DFT results

[DFT (r2SCAN)] CaSrCd2 (R3m): cell parameter a = 4.939 Å, unit cell dimension c = 20.34 Å, theoretical density = 4.088 g/cm³, average nearest-neighbor distance ⟨dNN⟩ = 3.118 Å, average distance between Ca and its 7 nearest neighbours = 3.352 Å
[r2SCAN+rVV10] 2H-CdI2 (P-3m1): mean atomic volume = 36 A^3/atom; vs experiment: CdI2 (P3m1): volume = 35.47 Å³/atom (diffraction)
[DFT (r2SCAN)] Zn3Al2Se6 (R3): heat of formation = -0.9 eV atom⁻¹
[DFT (PBEsol)] Ti4NiZn (P4/mmm): lowest zone-center optical phonon frequency (negative if imaginary) = 120.3 1/cm
[PET-OMat-S (machine-learned potential)] MnCo3Al4(110) surface (P4/mmm), 10.0 Å film: γ_surf = 2.0 J m-2
[DFT (r2SCAN)] Ru2Ir3Zn (P4/mmm): density of electronic states g(E) within roughly 0.2 eV on either side of the Fermi level = 0.679 states/eV per atom
[r2SCAN+D3(BJ)] Zn2CdTe3 (Cmc21), neutral Cd-on-Zn antisite defect (Cd_Zn), 36-atom cell: calculated width of the largest electronic gap close to EF = 1.576 eV, calculated energy of the lowest unoccupied state relative to the highest occupied state = 1.576 eV
[DFT (r2SCAN)] cubic Laves phase YCo2 (Fd-3m): density of electronic states g(E) within roughly 0.4 eV on either side of the Fermi level = 0.846 states/eV per atom, spin polarization ratio near the Fermi energy = -58.47 %, largest on-site spin moment = 1.414 Bohr magnetons